Simulation summary

Compound; Symmetry; System; Functional; Remark; Result; observed
tetragonal Ga2BeS4; I-42m; -; r²SCAN; -; formation energy per atom -0.95 eV per atom; -
LiScMo3O8; P3m1; -; r²SCAN; -; net spin moment 0.00 μB/atom; -
cotunnite-type barium fluoride; -; -; HSE; -; calculated minimum vertical gap between the valence and conduction bands 9.12 eV; BaF2 (Fm-3m): smallest direct gap 11.0 eV (far-UV reflectance)
orthorhombic Ga5As3Te3; Pmm2; -; HSE; -; calculated minimum vertical gap between the valence and conduction bands 0.43 eV; -
hexagonal barium iodide; -; -; HSE06+D3; -; mean atomic volume 39.6 Å^3/atom; BaI2 (Pnma): volume 42.18 Å³/atom (diffraction)
NaSmTe2; Fd-3m; -; GGA-PBE; 4f moments left out; net spin moment 0.00 μB/atom; -
trigonal MgCaTe2; P3m1; -; r2SCAN+rVV10; -; net spin moment 0.00 μB/atom; -
tetragonal Os3Nd2Si3; P4/nmm; NM calculation; r²SCAN; -; B0 110 GPa; -